DFT results

Crystal & Space group & Case & Method & Remark & Result & lab value \\
\hline
Ga2InN4Y & I-4m2, no. 119 & - & MACE-MPA-0 (machine-learned potential) & - & cell volume per atom 12.1 Å3/atom & - \\
BCr2LaO6 & R32, no. 155 & - & PBE & not the ground state & cell volume per atom 10.8 Å3/atom & - \\
NbO6Zr2 & Immm, no. 71 & - & r²SCAN & - & cell volume per atom 10.7 Å3/atom & - \\
RbAlPBr & Cc & +1% biaxial strain in the (100) plane & vdW-DF-C09 & doubtful & electron band mass 0.28 m_e & - \\
PbBi2SnO6 & P4/mmm & - & SevenNet-0 (machine-learned potential) & without LO-TO splitting & highest-frequency Γ mode without LO–TO splitting 505 1/cm & - \\
zinc-blende AlAs & F-43m & +1.5% biaxial strain in the (001) plane, other dimensions held & PBEsol0 & - & computed electronic band gap 2.66 eV & unstrained AlAs (F-43m): band gap 2.16 eV \\
Co4Fe7Ni3 & P4/mmm, no. 123 & at p = 16 GPa & PBEsol & - & density of states within about 0.4 eV of the Fermi energy 1.068 states/eV per atom; degree of spin polarisation around EF -62.89 %; maximum site-projected spin moment 2.622 μB & - \\
As2Ga6P3Sb & Cm, no. 8 & +2% equibiaxial strain in (010), other strain components zero & PBE & doubtful: so small a gap may close between the k-points & computed electronic band gap 0.05 eV & - \\
O6Pb2ScTa & Pmm2, no. 25 & biaxial ε∥ = +1%, (001) plane & PBEsol & - & longest Sc bond length in the first coordination shell 2.159 Å; ε⊥ (normal to the (001) plane) -1.094 % & - \\
Mg2ZnS3 & P3m1 & - & HSE06 & - & computed electronic band gap 3.70 eV & - \\
CN7Ti8 & Cmmm, no. 65 & biaxial ε∥ = +2%, (001) plane & GFN1-xTB (tight binding) & - & E_strained − E_unstrained 9.007 meV per atom; mean in-plane stress σ∥ (positive = tensile) 7.096 GPa & - \\
ordered W0.5Mo0.5Se2 & P-6m2, no. 187 & - & rev-vdW-DF2 & - & elastic stiffness constant C33 50.07 GPa; elastic stiffness constant C44 16.98 GPa; Voigt-Reuss-Hill Poisson ratio ν_VRH 0.207 & - \\